Calculated properties

orthorhombic CaLa<sub>2</sub>CuAl<sub>3</sub>Ge<sub>2</sub> (space group Amm2) by hybrid DFT (HSE06) => ΔE<sub>f</sub> -0.6 eV atom⁻¹
Zr2SnPtS8 (space group P3m1) by r2SCAN+D3(BJ) => ΔE<sub>f</sub> -1.2 eV atom⁻¹
CuAu-type copper thiogallate by DFT-PBEsol => average electron effective mass 0.12 m₀ [expt.: CuGaS2 (I-42d): electron mass 0.13 m_e (phase-shift-difference)]
tetragonal Y-Pt-Zn compound Y<sub>3</sub>Pt<sub>2</sub>Zn (space group P4/mmm) by MACE-MPA-0 (machine-learned potential) => bulk modulus 82 GPa
RbNaAuAs (space group Ama2) by DFT-PBEsol => mean atomic volume 28 Å³ per atom
rhombohedral Nb-Ga-Al compound Nb<sub>2</sub>GaAl<sub>3</sub> (space group R-3m) by TM => mean atomic volume 15 Å³ per atom
tetragonal Sc-Cu-Al compound ScCuAl<sub>2</sub> (space group P4/mmm) by DFT-PBEsol => ΔE<sub>f</sub> -0.4 eV atom⁻¹
laitakarite (Bi<sub>4</sub>Se<sub>3</sub>) (space group R-3m), (0001) in-plane biaxial strain of +3% by GFN1-xTB (tight binding) => mean atomic volume 28 Å³ per atom [expt.: unstrained Bi4Se3 (R-3m): volume 30.08 Å³/atom (diffraction)]
rhombohedral magnesium beryllium zinc sulfide MgBe<sub>2</sub>Zn<sub>2</sub>S<sub>5</sub> (space group R3m) by PBEsol+D3(BJ) => mean atomic volume 17 Å³ per atom
Hf3VN4 (space group Pmmm) by r2SCAN+rVV10 => magnetic moment per atom 0.3 μ_B/atom
tetragonal Ga-Pb compound Ga<sub>4</sub>Pb (space group I4/m) by DFT-PBEsol => ΔE<sub>f</sub> 0.0 eV atom⁻¹
orthorhombic Ga<sub>3</sub>AlPAs<sub>3</sub> (space group Pmm2), (001) in-plane biaxial strain of -3% by MS2 => computed band-gap energy 1.2 eV
rhombohedral cadmium zinc telluride CdZn<sub>5</sub>Te<sub>6</sub> (space group R3m) by PET-OMat-S+D3(BJ) (machine-learned potential) => polycrystalline shear modulus in the Voigt-Reuss-Hill approximation 18.74 GPa, polycrystalline Young's modulus (Hill) 49.66 GPa, c<sub>11</sub> 73.88 GPa, c<sub>12</sub> 37.49 GPa, c<sub>13</sub> 28.99 GPa, c<sub>33</sub> 87.59 GPa
TlSe-type InGaTe<sub>2</sub> (space group I4/mcm), under biaxial strain of +2% in the (110) plane, other dimensions fixed by DFT (r2SCAN) => computed E<sub>g</sub> (direct) 0.224 eV
triclinic CuAgHgGeS<sub>3</sub>Te (space group P1) by HSE12s => mean atomic volume 24 Å³ per atom
HfTa2W3 (space group P-3m1) by DFT (LDA) (remark: doubtful: it includes the strain energy of another functional's geometry) => ΔE<sub>f</sub> 0.0 eV atom⁻¹